At the SevenNet-l3i5 (machine-learned potential) level, monoclinic scandium tantalate (ScTaO4) (space group Pc) shows a shear modulus (VRH average) of 66.07 GPa, an E_VRH of 166.9 GPa, a VRH Poisson's ratio of 0.263, a polycrystalline longitudinal sound velocity of 5.370 km s⁻¹, a polycrystalline transverse sound velocity of 3.044 km s⁻¹ and an elastic-constant Debye temperature T_D of 449.7 K.
According to GGA-PBEsol, rhombohedral yttrium indium oxide (YInO3) (space group R32) has a shear modulus (VRH average) of 59.69 GPa, an E_VRH of 158.9 GPa, a stiffness matrix element C11 of 260.9 GPa, a stiffness matrix element C12 of 137.4 GPa and a stiffness matrix element C13 of 111.0 GPa.
At the GGA-PBE level, rhombohedral NaAgCl2 (space group R-3m) shows a shear modulus (VRH average) of 7.19 GPa, an E_VRH of 20.03 GPa, a stiffness matrix element C11 of 44.44 GPa, a stiffness matrix element C12 of 26.86 GPa and a stiffness matrix element C13 of 24.47 GPa.
According to PET-OMat-S (machine-learned potential), GaAlBi2 (space group P3m1) has a shear modulus (VRH average) of 19.71 GPa, an E_VRH of 49.96 GPa, a stiffness matrix element C11 of 63.49 GPa, a stiffness matrix element C12 of 24.50 GPa, a stiffness matrix element C13 of 17.64 GPa and a stiffness matrix element C33 of 75.57 GPa.
At the GGA-PBE level, rhombohedral ordered Mg0.25Zn0.75O (space group R-3m) shows a shear modulus (VRH average) of 67.63 GPa, an E_VRH of 178.0 GPa, a stiffness matrix element C11 of 272.3 GPa, a stiffness matrix element C12 of 112.3 GPa and a stiffness matrix element C13 of 98.20 GPa.
At the MACE-MPA-0 (machine-learned potential) level, tetragonal Ir2Cu (space group I4/mmm) shows a shear modulus (VRH average) of 117.0 GPa, an E_VRH of 302.8 GPa, a stiffness matrix element C11 of 510.4 GPa, a stiffness matrix element C12 of 128.3 GPa, a stiffness matrix element C13 of 187.5 GPa and a stiffness matrix element C33 of 263.9 GPa.
At the bond-order (force field) level, zinc-blende gallium arsenide shows a shear modulus (VRH average) of 40.84 GPa, an E_VRH of 103.7 GPa, a stiffness matrix element C11 of 118.2 GPa, a stiffness matrix element C12 of 53.74 GPa, a stiffness matrix element C44 of 47.84 GPa and a VRH Poisson's ratio of 0.270. When it is measured, the shear modulus is 46.6 GPa, the Young's modulus is 120 GPa (zincblende), the C11 is 118.8 GPa (zinc blende), the C12 is 53.8 GPa (zincblende, 300 K, recommended value), the C44 is 59.44 GPa (β-ZnS type, single crystal, 298 K) and the Poisson's ratio is 0.24.
At the rev-vdW-DF2 level, gamma-GeTe (space group Pnma) shows a shear modulus (VRH average) of 34.95 GPa, an E_VRH of 75.10 GPa and a VRH Poisson's ratio of 0.074. In experiments on GeTe (R3m), the shear modulus is 20 GPa (resonant ultrasound spectroscopy at room temperature), the Young's modulus is 50.9 GPa (resonant ultrasound spectroscopy at room temperature) and the Poisson's ratio is 0.27 (resonant ultrasound spectroscopy at room temperature).
According to PET-MAD-S 1.6 (machine-learned potential), monoclinic CSi2 (space group Cm) has a shear modulus (VRH average) of 98.30 GPa and an E_VRH of 240.5 GPa.
According to SevenNet-l3i5 (machine-learned potential), trigonal Cs4NbPtF12 (space group P-3m1) has a shear modulus (VRH average) of 4.11 GPa, an E_VRH of 10.93 GPa, a stiffness matrix element C11 of 28.03 GPa, a stiffness matrix element C12 of 11.55 GPa, a stiffness matrix element C13 of 6.94 GPa and a stiffness matrix element C33 of 8.72 GPa.
At the DFT-LDA level, cubic tin monosulfide (SnS) (space group Fm-3m) (on the lattice of PbS) shows a shear modulus (VRH average) of 32.17 GPa, an E_VRH of 78.93 GPa, a stiffness matrix element C11 of 119.8 GPa, a stiffness matrix element C12 of 12.24 GPa, a stiffness matrix element C44 of 22.50 GPa and a VRH Poisson's ratio of 0.227. In experiments on SnS (Pnma), the shear modulus is 23.1 GPa (at room temperature, from the speeds of sound, on a sintered polycrystal). In experiments on unstrained SnS (Pnma), the Young's modulus is 39.6 GPa (ultrasonic pulse echo) and the Poisson's ratio is 0.251 (polycrystal, 97% dense, ultrasonic longitudinal and transverse speeds).
At the PET-OMat-S (machine-learned potential) level, trigonal Li18Pb5Si3 (space group P3m1) shows a shear modulus (VRH average) of 16.93 GPa, an E_VRH of 42.97 GPa, a stiffness matrix element C11 of 54.65 GPa, a stiffness matrix element C12 of 27.85 GPa, a stiffness matrix element C13 of 7.40 GPa and a stiffness matrix element C33 of 84.64 GPa.
According to PET-MAD-S 1.6 (machine-learned potential), Cd4ZnS5 (space group Imm2) has a shear modulus (VRH average) of 18.20 GPa and an E_VRH of 49.76 GPa.
According to CHGNet 0.3.0 (machine-learned potential), cubic Sr3AsBi (space group Pm-3m) has a shear modulus (VRH average) of 10.07 GPa, an E_VRH of 26.81 GPa, a stiffness matrix element C11 of 66.13 GPa, a stiffness matrix element C12 of 6.73 GPa, a stiffness matrix element C44 of 3.87 GPa and a VRH Poisson's ratio of 0.332.
At the MACE-MPA-0 (machine-learned potential) level, FeCoB (space group Ima2) shows a shear modulus (VRH average) of 150.3 GPa, an E_VRH of 372.9 GPa, a VRH Poisson's ratio of 0.240, a polycrystalline longitudinal sound velocity of 7.459 km s⁻¹, a polycrystalline transverse sound velocity of 4.360 km s⁻¹ and an elastic-constant Debye temperature T_D of 697.4 K.
At the MACE-MPA-0 (machine-learned potential) level, trigonal HgMnSeTe (space group P3m1) shows a shear modulus (VRH average) of 13.43 GPa, an E_VRH of 36.03 GPa, a stiffness matrix element C11 of 60.33 GPa, a stiffness matrix element C12 of 36.43 GPa, a stiffness matrix element C13 of 22.02 GPa and a stiffness matrix element C33 of 60.87 GPa.